First-principles data

compound & space group & case & method & result & experiment \\
\hline
N4PbSi2 & #11 & - & PET-OMAD-S (machine-learned potential) & G_Hill 56.94 GPa; VRH-averaged elastic modulus E 153.6 GPa; νH 0.349; speed of sound (longitudinal, polycrystalline) 6.484 km s⁻¹; polycrystalline shear wave velocity 3.122 km s⁻¹; θD from the mean sound velocity 444.7 K & - \\
FePt4Ni3 & P4mm & - & PET-OMat-S (machine-learned potential) & G_Hill 83.72 GPa; VRH-averaged elastic modulus E 213.6 GPa; second-order elastic constant C11 234.6 GPa; second-order elastic constant C12 126.9 GPa; second-order elastic constant C13 118.3 GPa; second-order elastic constant C33 230.6 GPa & - \\
As3Ge5 & #123 & P4/mmm order with 58% unlike pairs & PET-OMAD-S (machine-learned potential) & G_Hill 30.02 GPa; VRH-averaged elastic modulus E 79.84 GPa; total-energy difference E − E(ordered Pm-3m) 12.20 meV/atom & - \\
Y2ScInN4 & R3m & - & SevenNet-0+D3(BJ) (machine-learned potential) & G_Hill 79.79 GPa; VRH-averaged elastic modulus E 205.8 GPa; second-order elastic constant C11 280.4 GPa; second-order elastic constant C12 118.9 GPa; second-order elastic constant C13 100.9 GPa; second-order elastic constant C33 266.1 GPa & - \\
PbTi2SnO6 & P4/mmm & - & MACE-MPA-0 (machine-learned potential) & G_Hill 86.24 GPa; VRH-averaged elastic modulus E 223.3 GPa; second-order elastic constant C11 292.2 GPa; second-order elastic constant C12 125.5 GPa; second-order elastic constant C13 126.0 GPa; second-order elastic constant C33 293.0 GPa & - \\
bismuth sulfide & #166 & - & SevenNet-l3i5+D3(BJ) (machine-learned potential) & G_Hill 18.96 GPa; VRH-averaged elastic modulus E 48.54 GPa; second-order elastic constant C11 77.06 GPa; second-order elastic constant C12 28.38 GPa; second-order elastic constant C13 24.43 GPa; second-order elastic constant C33 40.87 GPa & Bi2S3 (Pnma): Young's modulus = 41.5 GPa \\
vanadium tantalum tungsten carbide (V2TaWC4) & #12 & - & PET-OMat-S (machine-learned potential) & G_Hill 174.5 GPa; VRH-averaged elastic modulus E 436.6 GPa; νH 0.251; speed of sound (longitudinal, polycrystalline) 7.008 km s⁻¹; polycrystalline shear wave velocity 4.042 km s⁻¹; θD from the mean sound velocity 620.2 K & - \\
ordered ZnS0.5Se0.5 & #160 & - & PET-OMat-S (machine-learned potential) & G_Hill 30.45 GPa; VRH-averaged elastic modulus E 78.40 GPa; total energy with respect to the Cm structure 4.80 meV/atom & - \\